- AsS$_3$Sn in R$\bar{3}$: rev-vdW-DF2 harmonic average of the effective mass of holes over crystal directions 0.728 m_0
- dimanganese nitride in Pnnm: PET-OMat-S (machine-learned potential) V/N 9.8 Å³ per atom
- CoMo$_8$ in I4/mmm: PET-OMat-S (machine-learned potential) enthalpy of formation 0.10 eV/atom
- scheelite-type CaMoO4 in I41/a: DFT (PBEsol) (remark: doubtful) harmonic average of the effective mass of holes over crystal directions 2.087 m_0
- Al$_5$Mn$_2$Sc in I4/mmm, -0.8% (001) biaxial strain: DFT (r2SCAN) V/N 15.3 Å³ per atom
- Mo3PtB4 in Pmmm, +0.5% uniaxial strain along [100]: DFT (r2SCAN) longest Pt–neighbour distance in the first coordination sphere 2.364 Å, strain averaged over the two transverse directions -0.186 %
- CrCoFe6 in I4/mmm: DFT (PBEsol) (remark: doubtful) enthalpy of formation 0.03 eV/atom
- Al$_5$Cu$_3$Ru in I$\bar{4}$m2, +1.2% axial strain in the [100] direction: DFT (PBEsol) D(E) averaged from about 0.2 eV below to about 0.2 eV above E$_F$ 0.473 states/eV per atom, energy relative to the unstrained structure 0.891 meV/atom, uniaxial stress σ (positive in tension) 1.521 GPa
- InNTi$_2$ in P6$_3$/mmc, -1.5% (0001) biaxial strain: MS-PBEl theoretical electronic band gap 0.00 eV [observed: unstrained InNTi2 (Cr2AlC type, P63/mmc): band gap = 0 eV (a metal, no gap)]
- CaGaGePd in R3m: vdW-DF2 enthalpy of formation -0.55 eV/atom
- Al7PAs4Sb2 in R3m: PET-MAD-S 1.6 (machine-learned potential) c$_{44}$ 33.21 GPa, ν (Hill average) 0.259, H$_V$ (empirical estimate) 5.513 GPa, polycrystalline longitudinal sound velocity 5.492 km/s, polycrystalline transverse sound velocity 3.133 km/s, Θ$_D$ (elastic) 357.8 K
- Al$_6$Si$_5$ in R$\bar{3}$c, +2% axial strain in the [0001] direction: MN12-SX electron band mass 0.26 m_0
- CrTe$_5$ in Cmcm: rev-vdW-DF2 magnetization M 0.34 μ_B/atom
- BaAuGe3 in I4mm: MACE-MPA-0 (machine-learned potential) V/N 23.7 Å³ per atom
- Cl$_6$NaZr$_2$ in P$\bar{3}$1m, constrained to the NaTi$_2$Cl$_6$ lattice: DFT (PBEsol) (remark: doubtful: it relaxed to a cell whose proportions differ from the given one's by over 8%) D(E) averaged from about 0.2 eV below to about 0.2 eV above E$_F$ 0.885 states/eV per atom
- Fe$_2$Hf in Fd$\bar{3}$m, parallel magnetic moments: DFT (PBEsol) lattice parameter a 6.873 Å, density ρ 11.88 g/cm³, ⟨d$_{NN}$⟩ 2.570 Å [observed: Fe2Hf (Fd-3m): a = 7.02 Å]
- Hf$_2$Si$_4$TaW$_4$Zr in Amm2: MS-B86bl D(E) averaged from about 0.4 eV below to about 0.4 eV above E$_F$ 0.643 states/eV per atom
- BiSb$_3$Ti$_2$ in Fmm2, +1% (001) biaxial strain: PET-OMAD-S (machine-learned potential) energy relative to the unstrained structure 2.350 meV/atom, average of the two in-plane principal stresses (tension taken as positive) 1.700 GPa
- Ag$_2$SiTe$_3$ in Cm: DFT (r2SCAN) smallest first-neighbour distance of tellurium 2.472 Å, longest Te–neighbour distance in the first coordination sphere 2.970 Å
- AuCl3 in P21/c, at 8 GPa: rev-vdW-DF2 theoretical electronic band gap 0.87 eV
- CuTi$_3$ in Pm$\bar{3}$m: BLYP lowest q = 0 optical phonon frequency ν$_{opt}$ (minus sign if imaginary) 136.3 1/cm
- CoIrZr$_2$ in R$\bar{3}$m, [110], [001] shear strain component = +2.25%: BEEF-vdW D(E) averaged from about 0.4 eV below to about 0.4 eV above E$_F$ 0.721 states/eV per atom, maximum local spin moment 1.207 μ_B
- ZrTa4Mo in Amm2, +3% biaxial strain in the (010) plane: DFT (PBEsol) D(E) averaged from about 0.2 eV below to about 0.2 eV above E$_F$ 1.231 states/eV per atom, energy relative to the unstrained structure 18.43 meV/atom, average of the two in-plane principal stresses (tension taken as positive) 5.188 GPa
- Ag$_7$AuCa$_2$P$_4$ in Pm, -1.2% (001) biaxial strain: hybrid DFT (HSE06) theoretical electronic band gap 0.00 eV